Computed values

Formula	Space group	Case	lab value	Functional	Remark	Result
TaHfC$_2$	P4/mmm, No. 123	-	-	optB88-vdW	-	average volume per atom 11.8 Å³ per atom
AuFe$_2$Mn	Pmm2, No. 25	-	-	PBE	not the ground state	net magnetic moment μ 2.20 μB per atom
emplectite BiCuS$_2$	-	+1.2% biaxial strain in the (001) plane	-	PBE	-	longest S bond length in the first coordination shell 2.608 Å
Zr$_2$PbBaO$_6$	Fm$\bar{3}$m, No. 225	-	-	PBEsol	-	bulk modulus 166 GPa
ordered Zr$_{0.25}$Ti$_{0.75}$O$_2$	Immm, No. 71	-1% biaxial strain in the (001) plane	-	rigid-ion Morse (force field)	-	elastic strain energy 4.082 meV/atom; avg. in-plane stress (+ = tension) -6.020 GPa
ZnCd$_5$S$_6$	P3m1, No. 156	+1% biaxial strain in the (0001) plane, other dimensions held	-	PBEsol	without LO-TO splitting	top zone-centre optical mode 313 cm⁻¹
Ag$_3$PO$_4$	C2/c, No. 15	-	-	mBJ	-	theoretical bandgap energy 1.74 eV
TiAl$_2$SrO$_6$	P4/mmm, No. 123	-	-	rigid-ion Morse (force field)	-	stiffness matrix element C11 207.1 GPa; stiffness matrix element C12 224.1 GPa; stiffness matrix element C13 131.5 GPa; stiffness matrix element C33 314.6 GPa; stiffness matrix element C44 36.34 GPa
Sn$_4$NbSc	I422, No. 97	-	-	PBEsol	-	density of states within about 0.2 eV of the Fermi energy 0.742 states/eV per atom
Sn$_2$CuAgNi$_4$	R3m, No. 160	-	-	PBEsol	-	lattice parameter along the a axis 4.249 Å; cell parameter along the c axis 20.91 Å; crystallographic density D$_x$ 9.807 g cm⁻³; nearest-neighbor distance averaged over all atoms 2.535 Å
Co$_3$Si	P6$_3$/mmc, No. 194	spins alternating (0001) planes	-	PBE	-	density of states within about 0.2 eV of the Fermi energy 1.075 states/eV per atom; highest spin moment of any atom 0.000 Bohr magnetons
Rh$_2$FeCuF$_{12}$	P$\bar{1}$, No. 2	-	-	r2SCAN	-	net magnetic moment μ 0.44 μB per atom
anatase-type ZrO$_2$	-	-1% biaxial strain in the (110) plane	unstrained ZrO2 (phase not stated): electronic permittivity = 4.8 (from refractive index squared), refractive index = 2.2 (at 633 nm)	PBEsol	-	frequency of the lowest Γ-point optical mode (negative values denote imaginary frequencies) 114.5 cm⁻¹; average high-frequency dielectric constant 4.482; static refractive index n(0) averaged over directions 2.117
ordered Zr$_{0.5}$Ti$_{0.5}$Te$_2$	P$\bar{3}$m1, No. 164	-	-	LDA	-	average volume per atom 26.1 Å³ per atom
Sn$_2$HfS$_6$	C2/m, No. 12	at 4.5 GPa	-	PBE+D3(BJ)	-	average volume per atom 20.3 Å³ per atom
Heusler AlFe$_2$Mn	Fm$\bar{3}$m, No. 225	+2.4% uniaxial strain along [110], other dimensions held	-	CHGNet 0.3.0 (machine-learned potential)	not the ground state	elastic strain energy 4.654 meV/atom; tension-positive uniaxial stress 4.915 GPa
GeSiN$_2$O	Cm, No. 8	-1.2% uniaxial strain along [001]	-	PET-OMAD-S (machine-learned potential)	-	elastic strain energy 1.533 meV/atom; tension-positive uniaxial stress -3.141 GPa
rocksalt CaO	Fm$\bar{3}$m, No. 225	-	bulk modulus = 112 GPa (298 K, isothermal)	r2SCAN	-	bulk modulus 117 GPa
PbSiSb$_2$	P3m1, No. 156	-	-	PBEsol	-	ΔE$_f$ 0.32 eV per atom
CdS	P6$_3$mc, No. 186	on the lattice of CdSe	unstrained CdS (wurtzite, P63mc): band gap = 2.41 eV (direct)	HSE06	-	theoretical min. direct gap 1.601 eV
Mo$_3$NbS$_7$Se	Pm, No. 6	+1.5% biaxial strain in the (001) plane	-	rev-vdW-DF2	-	average volume per atom 18.9 Å³ per atom
SnSi$_6$C$_7$	R3m, No. 160	-	-	PET-MAD-S 1.6 (machine-learned potential)	-	frequency of the lowest Γ-point optical mode (negative values denote imaginary frequencies) 84.23 cm⁻¹
ordered Hf$_{0.5}$Zr$_{0.5}$N	P4/nmm, No. 129	-3.6% biaxial strain in the (110) plane, other dimensions held	-	PBEsol	doubtful	density of states within about 0.4 eV of the Fermi energy 0.281 states/eV per atom
HgMn$_2$Si	P4/mmm, No. 123	-	-	PBEsol	-	net magnetic moment μ 1.19 μB per atom
wurtzite MgO	P6$_3$mc, No. 186	+1.6% uniaxial strain along [11-20], other dimensions held	unstrained MgO (rock-salt, Fm-3m): band gap = 7.8 eV (approximate)	HSE06@PBE	-	theoretical min. direct gap 4.946 eV
ordered Ta$_{0.5}$Nb$_{0.5}$Al$_3$	C2/m, No. 12	C2/m order with 83% unlike pairs	-	PBEsol	-	density of states within about 0.4 eV of the Fermi energy 0.166 states/eV per atom; total energy with respect to the C2/m configuration with 50% unlike-atom pairs -0.229 meV/atom
PdAuSn8	C222	+1% biaxial strain in the (001) plane	-	PBEsol	doubtful: the k-mesh, or the interpolation on it, may be too coarse	density of states within about 0.2 eV of the Fermi energy 0.404 states/eV per atom
TaVSi$_4$	C2/m, No. 12	-	-	r2SCAN	-	crystallographic density D$_x$ 7.005 g cm⁻³; nearest-neighbor distance averaged over all atoms 2.575 Å; lattice parameter along the a axis 8.577 Å; lattice constant b 3.201 Å; cell parameter along the c axis 6.401 Å; interaxial angle β in the conventional cell 111.8 deg
GeC$_3$O$_8$	C2, No. 5	-	-	MACE-MPA-0+D3(BJ) (machine-learned potential)	-	ΔE$_f$ -1.20 eV per atom
anatase TiO$_2$	I4$_1$/amd, No. 141	+2.4% uniaxial strain along [001]	unstrained TiO2 (I41/amd): volume = 11.37 Å³/atom (298 K, diffraction)	GFN1-xTB (tight binding)	-	average volume per atom 10.3 Å³ per atom
CrOI	-	ultrathin sheet	-	MACE-MPA-0 (machine-learned potential)	not the ground state; without LO-TO splitting	top zone-centre optical mode 453 cm⁻¹
rocksalt TiN	-	+2% biaxial strain in the (001) plane, other dimensions held	-	MEAM (force field)	-	frequency of the lowest Γ-point optical mode (negative values denote imaginary frequencies) 425.7 cm⁻¹